Simulation summary

LiMgPdSn intermetallic (#129) by DFT-PBEsol → volume per atom 17.0 Å³ per atom; vs observed: LiMgPdSn (F-43m): volume = 16.54 Å³/atom (diffraction)
CoNiCu2 intermetallic (#187) by DFT (LDA) → density of electronic states g(E) within roughly 0.2 eV on either side of the Fermi level 0.972 states/eV per atom, spin polarization P close to the Fermi level -49.39 %, maximum atom-resolved spin moment 1.618 Bohr magnetons
BiSbO4 (#141) by DFT-PBEsol → hole conductivity effective mass (directional harmonic mean) 0.700 m0, G_Hill 34.40 GPa, VRH-averaged elastic modulus E 93.89 GPa, elastic tensor component C11 188.5 GPa, elastic tensor component C12 47.17 GPa
Ca4SbBr5 (C2/m), -1.5% uniaxial strain along [010] by DFT-HSE06 → computed minimum direct band gap 2.035 eV, hole conductivity effective mass (directional harmonic mean) 0.529 m0, energy difference ΔE with respect to the unstrained lattice 0.970 meV/atom, uniaxial stress σ (positive in tension) -0.613 GPa
CeZnPb (P63/mmc) by HISS → computed energy gap 0.00 eV
MnAgTl2Te4 (manganese silver thallium telluride) (#121) by PET-OMat-S (machine-learned potential) → lowest q = 0 optical phonon frequency ν_opt (minus sign if imaginary) 26.04 cm⁻¹
Cs3K2AuP2 (cesium potassium gold phosphide) (#166) by DFT-HSE06 → density 4.342 g/cc, average distance from each atom to its closest neighbor 3.101 Å, lattice constant a 5.993 Å, c lattice constant 27.14 Å, first-shell ⟨d⟩ at the P site 2.421 Å
AlS2 (aluminum sulfide) (#2) by DSH → computed energy gap 3.29 eV
C4S6 (#14), at 6 GPa by r2SCAN+D3(BJ) → lattice constant a 6.711 Å, lattice parameter b 10.09 Å, c lattice constant 9.238 Å, density 2.658 g/cc, average distance from each atom to its closest neighbor 1.596 Å, shortest C–neighbor distance in the first coordination shell 1.371 Å
CdScRhPt intermetallic (#216) by DFT-r2SCAN → density of electronic states g(E) within roughly 0.2 eV on either side of the Fermi level 0.519 states/eV per atom, ⟨vF⟩ 4.057 10⁵ m/s, elastic tensor component C11 148.5 GPa, elastic tensor component C12 160.0 GPa, elastic tensor component C44 78.82 GPa
TaFe4Hg intermetallic (#216) by MACE-MPA-0 (machine-learned potential) → volume per atom 13.8 Å³ per atom
ordered MgS0.25Se0.75 (#31) by MS0 (remark: doubtful: it includes the strain energy of another functional's geometry) → heat of formation -1.45 eV atom⁻¹
W6Cu7 intermetallic (#166), +1% uniaxial strain parallel to [1-100] by SevenNet-0 (machine-learned potential) → volume per atom 13.3 Å³ per atom
La2CoAg intermetallic (#11), +1.5% uniaxial strain parallel to [010] by MS-PBEl → density of electronic states g(E) within roughly 0.2 eV on either side of the Fermi level 0.703 states/eV per atom
Ti3SSe2Te3 (P3m1) by DFT-HSE06 → computed energy gap 0.00 eV
ordered In0.2Sc0.8N (#87), (001) biaxial strain, ε = +0.75% by PBE0 → computed energy gap 2.69 eV
MnCu4ZnInGa (#123) by DFT-PBEsol → net magnetization 0.42 μB/atom
CoInAlSe4 (I-4) by DFT-HSE06 → computed energy gap 2.52 eV
BaSr3Zr4O12 (barium strontium zirconium oxide) (#111), (001) biaxial strain, ε = +0.5% by DFT-PBEsol → energy difference ΔE with respect to the unstrained lattice 0.574 meV/atom, average in-plane stress (tensile positive) 1.420 GPa
Cs2PdF6 (Fm-3m) by vdW-DF → average electron effective mass 4.63 m0
Zr4Ir2Co intermetallic (#166) by DFT-PBEsol → density of electronic states g(E) within roughly 0.2 eV on either side of the Fermi level 0.733 states/eV per atom, spin polarization P close to the Fermi level 20.54 %, maximum atom-resolved spin moment 0.935 Bohr magnetons
B6As5Sb (#6), -3% equibiaxial strain in (100), other strain components zero by GFN1-xTB (tight binding) → computed energy gap 0.63 eV
SnFBr (P21/m) by rVV10 (remark: doubtful) → hole conductivity effective mass (directional harmonic mean) 0.484 m0
BaLa2PbO6 (barium lanthanum lead oxide) (#148) by mBJ → average electron effective mass 0.89 m0